## tetragonal Li2SrNb2O7 in I4/mmm, No. 139
hybrid DFT (HSE06) results
calculated lowest direct bandgap: 3.509 eV

## Cd4SSe2Te in Pmm2, at 2 GPa
PBE0@PBE results
calculated lowest direct bandgap: 1.891 eV

## rock-salt NaF in Fm-3m, No. 225, ε_biax = -1.6% in the (001) plane
GW (G0W0 from LDA) results
calculated lowest direct bandgap: 11.25 eV
observed: unstrained NaF (Fm-3m): band gap = 11.5 eV

## tetragonal Ti3Pt4Bi4 in I-42m, No. 121, ε_biax = +2% in the (100) plane
SCAN0 results
calculated lowest direct bandgap: 2.195 eV

## rhombohedral Mg3Cd4Se7 in R3m, No. 160, cell parameters taken from Mg3Zn4Se7
hybrid DFT (HSE06) results
calculated lowest direct bandgap: 2.145 eV
directionally averaged hole effective mass (harmonic mean): 0.426 m_0

## tetragonal RbAgHgTe2 in I-4m2, No. 119
SCAN0 results
calculated lowest direct bandgap: 1.533 eV

## monoclinic C2F4 in P2_1/c, No. 14, pressure: 2 GPa
evGW0@r2SCAN results
calculated lowest direct bandgap: 9.324 eV

## orthorhombic HfSi2O6 in C222, No. 21
DFT (PBEsol) results
calculated lowest direct bandgap: 5.198 eV

## RbTlSc2S4 in P-6m2
hybrid DFT (HSE06) results
calculated lowest direct bandgap: 3.231 eV
modulus of rigidity (Hill average): 30.91 GPa
Young's modulus (Voigt–Reuss–Hill average): 77.51 GPa
C11: 95.97 GPa
C12: 31.66 GPa
C13: 28.36 GPa

## tetragonal CdTiO3 in I4/mcm, No. 140
hybrid DFT (HSE06) results
calculated lowest direct bandgap: 3.296 eV
observed: CdTiO3 (Pnma): band gap = 2.8 eV (powder, diffuse reflectance)

## beta-MoSi2 in P6_222, No. 180, +1.6% biaxial strain parallel to (10-10), zero out-of-plane strain
hybrid DFT (HSE06) results
calculated lowest direct bandgap: 1.120 eV
E_strain: 11.79 meV atom⁻¹
mean in-plane stress (negative in compression): 8.858 GPa

## scheelite LuNbO4
PBEsol0 results
calculated lowest direct bandgap: 6.285 eV

## orthorhombic MgBi2O6 in Cmmm, No. 65
hybrid DFT (HSE06) results
calculated lowest direct bandgap: 0.278 eV
observed: MgBi2O6 (trirutile, P42/mnm): band gap = 1.66 eV (powder, UV-Vis diffuse reflectance)

## orthorhombic Sc2TaPO8 in Cmmm, No. 65, pressure: 6 GPa
DFT (r2SCAN) results
calculated lowest direct bandgap: 1.914 eV

## monoclinic AgAuS2 in C2/m, No. 12, ε_biax = +1.5% in the (010) plane
HSE06+D3(BJ) results
remark: doubtful
calculated lowest direct bandgap: 1.630 eV

## monoclinic Mg6O5Se in C2/m, No. 12
hybrid DFT (HSE06) results
calculated lowest direct bandgap: 4.214 eV
modulus of rigidity (Hill average): 69.38 GPa
Young's modulus (Voigt–Reuss–Hill average): 176.0 GPa
VRH Poisson's ratio: 0.268
speed of sound (longitudinal, polycrystalline): 7.611 km/s
transverse sound velocity v_t of the polycrystalline aggregate: 4.283 km/s

## Zn3Cd2S2Te3 in Cm
DFT (r2SCAN) results
calculated lowest direct bandgap: 1.061 eV

## orthorhombic In3BiO7 in Cmcm, No. 63
hybrid DFT (HSE06) results
calculated lowest direct bandgap: 1.219 eV

## orthorhombic CsGaTe2 in Ama2, No. 40
HSEsol results
calculated lowest direct bandgap: 2.269 eV

## rhombohedral HfZr2S3Se3 in R3, No. 146, under uniaxial strain of -1% in the [11-20] direction
r2SCAN+D3(BJ) results
calculated lowest direct bandgap: 1.564 eV

## InGaZnO4 in R3m, -3% biaxial strain in the (11-20) plane
DFT (r2SCAN) results
calculated lowest direct bandgap: 1.795 eV
observed: unstrained InGaZnO4 (R-3m): band gap = 3.27 eV (powder, optical gap)

## orthorhombic Ga2STe2 in Imm2, No. 44, ε_biax = +0.75% in the (100) plane
DSH results
calculated lowest direct bandgap: 2.701 eV

## orthorhombic C6H11AuCl2S3 in P2_12_12_1, No. 19, under uniaxial strain of +2% in the [001] direction
r2SCAN+D3(BJ)-ATM results
calculated lowest direct bandgap: 3.626 eV

## monoclinic Pb2GeF8 in C2/m, No. 12
evGW0@r2SCAN results
calculated lowest direct bandgap: 7.929 eV